Calculated properties

| Compound | Symmetry | System | Method | Remark | Result | expt. |
|---|---|---|---|---|---|---|
| A15 Mo₃Os | - | iron dopant on an osmium site, 1 out of 8 | SevenNet-l3i5 (machine-learned potential) | - | energy of substitution 0.08 eV | - |
| TiS (titanium monosulphide) | - | (11-20) film, roughly 8 Å in thickness, outermost S sites occupied by Se | DFT-PBE | - | computed band gap E_g 0.00 eV | - |
| GaAl5PAs5 | Pm | - | vdW-DF-C09 | doubtful: it includes the strain energy of another functional's geometry | formation energy from the elements -0.47 eV per atom | - |
| ordered Ge₂.₅Si₀.₅N₄ | R3̄m | oxygen dopant on a nitrogen site (next to 4 Ge), 1 out of 16 | PBE+D3 | doubtful | computed largest energy gap near the Fermi level 1.663 eV | - |
| HfWO₅ | Pmc2₁ | neutral lithium at an interstitial site, 28-atom host supercell | DFT-PBEsol | - | largest displacement of a host atom 0.274 angstrom | - |
| ordered Sc₀.₂₅In₀.₂₅Al₀.₅N (112̄0) surface | R3̄m | slab thickness = 6.2 Å | LAK | - | computed lowest direct bandgap 0.429 eV | - |
| L10 NiFe | - | - | DFT-PBEsol | - | a 2.473 angstrom; c-axis length 3.524 angstrom; density 8.824 g/cm^3; average nearest-neighbor distance ⟨d_NN⟩ 2.473 angstrom; shortest interatomic distance 2.473 angstrom | a = 2.533, c = 3.582 Å (tetrataenite, X-ray diffraction); NiFe (tetrataenite, P4/mmm): density = 8.28 g/cm³ |
| ordered AlP₀.₅As₀.₅ (112̄0) surface | R3m | slab thickness = 13.8 Å | DFT-PBEsol | - | computed band gap E_g 0.80 eV | - |
| claudetite I (arsenious oxide) | - | sheet, 1-layer slab | HSE06@PBE | - | computed lowest direct bandgap 5.567 eV | bulk As2O3 (monoclinic, P21/c): band gap = 4.0 eV |
| AlBN2 | P3m1 | neutral N vacancy (next to 1 Al and 3 B), 36-atom cell | DFT-PBE | - | computed largest energy gap near the Fermi level 1.644 eV; computed HOMO-LUMO gap 0.000 eV | - |
| Ca₄CTeI₂ | C2/m | - | DFT-PBEsol | - | CBM effective mass 0.50 m₀ | - |
| Ga₂AlNP₂ (112̄0) surface | P3m1 | slab thickness = 3.6 Å | WC | - | ionization potential (IP) 5.69 eV | - |
| ordered PtSe₀.₂₅S₁.₇₅ | P3m1 | sheet, 1-layer slab | DFT (LDA) | doubtful | conduction band minimum below the vacuum level 4.93 eV | - |
| VTiCN | R3m | - | DFT-PBEsol | - | near-Fermi-level density of states (DOS, window half-width ≈ 0.2 eV) 0.411 states/eV per atom; average v_F 4.373 10⁵ m/s | - |
| ordered InGa₀.₅Al₀.₅S₃ | Cm | - | DFT-PBEsol | - | mean bond length at the In site for 5-fold coordination 2.586 angstrom | - |
| rock-salt HfC | Fm-3m | Ti substituting for Hf, 1 in 16 | DFT-r2SCAN | - | near-Fermi-level density of states (DOS, window half-width ≈ 0.4 eV) 0.122 states/eV per atom | - |
| CdCl₂ (cadmium dichloride) | R3̄m | sheet, 1-layer slab | HSE06@PBE | - | computed lowest direct bandgap 5.279 eV | bulk CdCl2 (R-3m): band gap = 6.4 eV (single crystal, near-normal-incidence reflectance) |
| GeSb2STe3 | R3m | sheet, 1 layer | DFT-PBE | doubtful: it includes the strain energy of another functional's geometry | formation energy from the elements -0.10 eV per atom | - |
| ordered Si₀.₅Sn₀.₂₅Ge₀.₂₅O₂ | Cmm2 | neutral silicon vacancy (site 2 of 2), 24-atom cell, chemical potentials of the pure elements | LAK | doubtful: it includes the strain energy of another functional's geometry | defect formation energy 14.21 eV | - |
| ordered Ga₀.₅Al₀.₅Sb (112̄0) surface | R3m | slab thickness = 4.4 Å | DFT-PBE | - | surface formation energy 0.41 J m-2 | - |
| Au₃CuSn₄ (100) surface | C2/m | slab thickness = 16.5 Å | MACE-MPA-0 (machine-learned potential) | - | surface formation energy 0.69 J m-2 | - |
| ordered Ge₀.₁₂₅Si₀.₈₇₅ | R3m | neutral silicon vacancy (site 6 of 7), Ge-rich limit, 32-atom supercell | DFT-PBEsol | - | defect formation energy 3.18 eV | - |
| LiGaSe₂ (lithium gallium diselenide) | I4̄2d | (110) surface, slab thickness = 10.4 Å | DFT (LDA) | - | computed band gap E_g 2.22 eV | bulk LiGaSe2 (I-42d): band gap = 3.4 eV (powder, optical band gap) |
| vacancy-ordered double perovskite Cs₂PdI₆ | - | neutral palladium vacancy, 36-atom cell, chemical potentials of the pure elements | DFT-r2SCAN | doubtful: it includes the strain energy of another functional's geometry | defect formation energy 3.39 eV | - |